crystal & space group & case & theory & remark & result & experiment \\
\hline
RuIr3 & P4/mmm & (110)-oriented surface, film 9.5 angstroms in thickness & HISS & doubtful: it includes the strain energy of another functional's geometry & surface energy 3.8 J m-2 & - \\
SrTiSb2 & R-3m & (11-20)-oriented surface, film 4.1 angstroms in thickness & PBEsol & - & surface energy 0.6 J m-2 & - \\
MnCo2Al & Fm-3m & point defect Fe(Co), 1/16 substitution & MACE-MPA-0 (machine-learned potential) & - & substitution energy E_sub 0.3 eV & - \\
Na2H4NiSe2O10 & P-1 & P substituting for O (site 4 of 5), 1 in 20 & r2SCAN & - & net μ_spin per cell 5 μB; largest local magnetic moment (spin contribution) 1.719 μB & - \\
WPt6Ni & P4/mmm & - & TASK & doubtful & net magnetization 0.2 μB per atom & - \\
Ag4Zn2Al & Cmmm & neutral point defect V(Al), 28 atoms per supercell & PBEsol & - & average nearest-neighbor outward relaxation at the defect site -0.055 Å; displacement d_max of the most displaced host atom 0.643 Å & - \\
Mg2Cd4Se2S3Te & Cm & - & HSE06 & - & average distance between Se and its 4 nearest neighbours 2.645 Å; average distance between S and its 4 nearest neighbours 2.540 Å & - \\
Pd5Te & C2/m & - & MS-B86bl & - & calculated E_gap 0.0 eV & Pd5Te (phase not stated): band gap = 0 eV (a metal, no gap) \\
Ga3Al3P4As2 & P-4m2 & point defect Sn(Ga) (next to 4 As), 1/12 substitution & PET-OMat-S+D3(BJ) (machine-learned potential) & - & substitution energy E_sub 0.8 eV & - \\
orthorhombic magnesium silicon nitride & Pna21 & point defect Mo(Mg), 1/8 substitution & r2SCAN & - & net μ_spin per cell 2 μB; largest local magnetic moment (spin contribution) 1.134 μB & - \\
CsPbI2Br & Cmc21 & - & PET-OMAD-S (machine-learned potential) & - & GH 6.44 GPa; modulus of elasticity (Hill average) 16.83 GPa; enthalpy of mixing ΔH_mix from the Cmcm end members CsPbI3 and CsPbBr3 6.703 meV/atom; Poisson's ratio from the Hill-averaged bulk and shear moduli 0.307; longitudinal wave velocity of the polycrystalline aggregate 2.067 km/s; transverse elastic wave velocity in the polycrystal 1.092 km/s & - \\
HfSn3S2Se6 & P2/m & point defect P(S), 1/4 substitution & r²SCAN+D3(BJ) & - & lattice parameter a 6.614 Å; unit-cell edge length b 3.791 Å; cell length c 12.07 Å; mean distance between the dopant and its 3 nearest neighbours 2.587 Å; relative change in volume per atom -0.558 % & - \\
FeRh4ZnIn2 & P4/mmm & neutral Rh vacancy, 32-atom cell, from the pure elements & r2SCAN & - & defect formation energy 1.3 eV & - \\
CaTaNO2 & I4/mcm & (100) surface, 10.9 Å film & HSE06 & - & ionization energy 5.7 eV & - \\
Mg6NiO8 & Fm-3m & neutral point defect V(O) (6-fold site), 60 atoms per supercell & HSE06 & - & calculated widest DOS gap near the Fermi level EF 1.703 eV; net μ_spin per cell 2 μB; largest local magnetic moment (spin contribution) 0.651 μB & - \\
SnCdSe2 & R3m & - & HSE06+D3 & - & calculated E_gap 0.9 eV & - \\
CuInTe2 & I-42d & Ti substituting for Cu, 1 in 8 & PBEsol+DMFT & - & max. long-lived d moment (PM state) 2.231 μB; largest instantaneous d-shell moment m_inst 2.486 μB & - \\
YCu4P2 & P42/mnm & neutral point defect P(Cu), 28 atoms per supercell & HSE06 & - & mean density of states in a window of roughly ±0.4 eV centred on EF 0.178 states/eV per atom & - \\
Mg2Cd3Te5 & C2 & (100)-oriented surface, film 20.4 angstroms in thickness & HSE03 & - & calculated direct band gap 1.538 eV & Cd0.6Mg0.4Te (alloy, F-43m): band gap = 2.35 eV (film, 5 K) \\
Mg6S5Se & C2/m & point defect As(S) (site 2 of 3), 1/20 substitution & DSH & - & net μ_spin per cell 1 μB; largest local magnetic moment (spin contribution) 0.428 μB & - \\
CoPtCu4 & P-3m1 & (10-10)-oriented surface, film 6.7 angstroms in thickness & PBEsol+DMFT & - & max. long-lived d moment (PM state) 1.511 μB; largest instantaneous d-shell moment m_inst 1.828 μB; quasiparticle mass renormalization 3.314 & - \\
β-LiSn & - & (001)-oriented surface, film 4.3 angstroms in thickness & optB88-vdW & - & surface energy 0.6 J m-2 & - \\
VWCr2 & P4/mmm & neutral antisite vanadium on the tungsten sublattice, 32 atoms per supercell & HSE06 & - & mean density of states in a window of roughly ±0.4 eV centred on EF 0.518 states/eV per atom & - \\
Zr3CoBi & P21/m & - & MS-B86bl & doubtful: it includes the strain energy of another functional's geometry & ΔEf -0.4 eV/atom & - \\
CaCu2S2 & P-3m1 & (11-20) surface, 15.4 Å film & r²SCAN+D4 & - & surface energy 0.8 J m-2 & - \\
MgNi2P2 & I4/mmm & (100)-oriented surface, film 11.5 angstroms in thickness & LDA & - & E_vac − EF 4.7 eV & - \\
Mo2S3Te & P2/m & - & rVV10 & without LO-TO splitting & maximum zone-center phonon frequency (no LO-TO splitting) 417 cm⁻¹ & - \\
nickel cobaltite (NiCo2O4) & Imma & point defect Zn(Co) (6-fold site), 1/8 substitution & HSE06 & - & net μ_spin per cell 15 μB; largest local magnetic moment (spin contribution) 2.560 μB & - \\
Ca3PtAl3Sn2 & - & (10-10)-oriented film, thickness: approx. 12 Å, indexing: ordered cell, substitution: Sr for outermost Ca & LDA & - & mean density of states in a window of roughly ±0.2 eV centred on EF 0.494 states/eV per atom & - \\
CaHf2Ir2 & I4/mmm & - & optB86b-vdW & - & mean density of states in a window of roughly ±0.2 eV centred on EF 0.663 states/eV per atom & - \\
Co4Pd3 & Immm & - & MEAM (force field) & doubtful: it relaxed to a cell whose proportions differ from the given one's by over 8% & GH 87.50 GPa; modulus of elasticity (Hill average) 232.3 GPa; Poisson's ratio from the Hill-averaged bulk and shear moduli 0.327; longitudinal wave velocity of the polycrystalline aggregate 5.749 km/s; transverse elastic wave velocity in the polycrystal 2.912 km/s; Debye temperature from elastic constants 415.9 K & - \\
CsCaMnCl6 & C2 & (100)-oriented surface, film 3.5 angstroms in thickness & PBEsol & - & calculated E_gap 1.5 eV & - \\